Calculated properties

orthorhombic YSc2N3 (Cmcm) (-1.5% axial strain in the [010] direction) was studied in LDA, where its harmonic mean of the directional hole effective masses equals 0.336 m_e.
tetragonal Ni3Fe (I4/mmm) was studied in EAM (force field), where its structural energy difference relative to the Pm-3m form equals 49.12 meV atom⁻¹.
rhombohedral Al2NAs (R3m) was studied in PET-MAD-S 1.6 (machine-learned potential), where its mean atomic volume equals 15.9 Å3/atom.
Within PBE0, InGa4P5 (R3m) (at 1.5 GPa) is found to have a calculated direct band gap of 2.778 eV.
Within PBEsol, monoclinic LiCrS2 (C2/m) (-0.5% axial strain in the [001] direction) is found to have a mean atomic volume of 14.9 Å3/atom. As measured, unstrained LiCrS2 (P-3m1) has a volume of 15.57 Å³/atom (diffraction).
Within PBE, tetragonal yttrium niobate (YNbO4) (P-4m2) is found to have a harmonic mean of the directional hole effective masses of 1.379 m_e.
Within LAK, In2BAlN4 (Cm) is found to have a mean atomic volume of 11.9 Å3/atom.
cubic LaAlO3 (Pm-3m) (+3% uniaxial strain along [110], other dimensions held) was studied in PBE+D3, where its harmonic mean of the directional hole effective masses equals 0.925 m_e, its E(ε) − E(0) equals 11.26 meV atom⁻¹ and its uniaxial normal stress (compression negative) equals 10.64 GPa.
orthorhombic CuAsF4 (Cmmm) was studied in PET-MAD-S 1.6 (machine-learned potential), where its mean atomic volume equals 13.6 Å3/atom.
Within rigid-ion Morse (force field), BaTiO3 (Amm2) (remark: doubtful) is found to have a mean atomic volume of 12.8 Å3/atom. Measurements on it find a volume of 12.87 Å³/atom (diffraction).
Within PBEsol, rhombohedral ScBiAl2O6 (R32) is found to have a volumetric mass density of 6.623 g/cm^3, an average nearest-neighbor distance ⟨d_NN⟩ of 1.955 Å, a unit-cell edge length a of 5.248 Å, a cell parameter along the c axis of 12.73 Å and a ⟨d_NN⟩ (Sc site, 12-fold coordination) of 2.627 Å.
tetragonal rubidium (Rb) (I4_1/amd) was studied in SevenNet-l3i5 (machine-learned potential), where its mean atomic volume equals 115.1 Å3/atom. When Rb (Im-3m) is measured, the volume is 88.23 Å³/atom (77 K, diffraction).
cubic CuTa (Pm-3m) was studied in EAM (force field) (remark: without LO-TO splitting), where its top zone-centre optical mode equals 215 cm-1.
InGa2N2As (I-4m2) was studied in MACE-MPA-0 (machine-learned potential), where its ΔH_f equals -0.09 eV per atom.
Within PBE, tetragonal Mo4FeCoB4 (P4/m) is found to have a mean atomic volume of 10.4 Å3/atom.
tetragonal GaAl2Sb3 (I-4m2) was studied in PBE, where its conduction-band effective mass equals 0.08 m_e.